DFT results

DFT-r2SCAN gives NaAgO2 [Cmcm] a formation enthalpy of -0.7 eV atom⁻¹.
DFT-PBE gives Cs3Tl3Cr2Se6 [P-62m, #189] a D_calc of 4.85 g cm⁻³, an energy above the convex hull of competing phases of 15 meV per atom and a cohesive energy (E_coh) of 2.99 eV atom⁻¹.
DFT-HSE06 predicts that La2GeI2 [P-3m1, #164] has a calculated Eg^dir of 0.74 eV and a calculated band gap with SOC of 0.55 eV.
a Pourbaix diagram (r2SCAN+rVV10, with tabulated energies of ions and oxides) predicts that ilmenite-type MnSnO3 has a maximum percentage of non-O, non-H atoms lost to dissolution or gas evolution at pH 0 from 1.23 to 1.8 V of 50 %, a volume of O-bearing solid corrosion products normalised to the parent volume where the parent is least stable in the 1.23 to 1.8 V window at pH 0 of 0.6 and a highest energy above the Pourbaix hull at pH 0 for potentials from 1.23 to 1.8 V of 0.58 eV atom⁻¹.
DFT-HSE06 gives LiAg3HfS4 [P-43m, #215] a calculated Eg^dir of 2.91 eV and a D_calc of 4.78 g cm⁻³.
DFT-r2SCAN predicts that GdCoIr2B2 [Cmmm, #65] has a cell volume per atom of 13 Å^3/atom.
DFT-r2SCAN gives Mg3Fe9Cr4O24 [P1, #1] a cell volume per atom of 10 Å^3/atom.
r2SCAN+rVV10 gives K2HgSe2 [Ibam, #72] a rigidity modulus of 8 GPa and an elastic modulus of 21 GPa.
r2SCAN+U gives LiPdCrF6 [P42nm, #102] a cell volume per atom of 12 Å^3/atom.
r2SCAN+rVV10 gives IrTeBr [R-3, #148] (no spin) a cell volume per atom of 25 Å^3/atom.
DFT-PBE predicts that Fe3Sb [P63/mmc, #194] has a D_calc of 8.42 g cm⁻³, an energy above the convex hull of competing phases of 98 meV per atom, a cohesive energy (E_coh) of 4.27 eV atom⁻¹ and a Fermi-level density of states of 0.52 per eV per atom.
r2SCANh gives Li3B13N14 [P1] a calculated Eg^dir of 3.99 eV, a D_calc of 2.06 g cm⁻³ and an energy above the convex hull of competing phases of 32 meV per atom.
DFT-r2SCAN gives Zr3Ni2PdAl3 [P-62m, #189] a magnetic moment per atom of 0.0 Bohr magnetons per atom.
DFT-r2SCAN predicts that Mg3Fe2H14 [P-4] (no spin) has a formation enthalpy of -0.1 eV atom⁻¹.
DD-r2SCANH gives barite-type KClO4 a calculated energy band gap of 11.2 eV. As measured, KClO4 (Pnma) has a band gap of 6.0 eV (approximate value).
DFT-PBE predicts that SiC [P42/mnm, #136] has a calculated energy band gap of 2.1 eV. In experiments on SiC (2H, P63mc), the band gap is 3.3 eV.
r2SCAN+U predicts that NiTeO3·H2O [Ama2, #40] has a formation enthalpy of -1.2 eV atom⁻¹.
DFT-PBE predicts that Sm2CdGe2 [P4/mbm, #127] (remark: 4f moments left out) has a magnetic moment per atom of 0.0 Bohr magnetons per atom.
r2SCAN, from the optical spectrum gives PdSn2 [Fm-3m, #225] (wavelength: 633, thickness: 10) a plasma frequency ωp of the free electrons of 6.67 eV.
DFT-HSE06 gives NSe2Cl3 [P-1, #2] a calculated Eg^dir of 2.08 eV.
DFT-r2SCAN gives Cr3V2O8 [P1, #1] a formation enthalpy of -2.5 eV atom⁻¹.
DFT-r2SCAN predicts that K2BaSiO4 [Pmn21] has a cell volume per atom of 17 Å^3/atom.
r2SCAN+U predicts that K2Fe7O10 [P1, #1] has a formation enthalpy of -1.6 eV atom⁻¹.
r2SCAN+U gives LiNi2FeO4 [I-4m2, #119] a D_calc of 5.69 g cm⁻³ and an energy above the convex hull of competing phases of 29 meV per atom.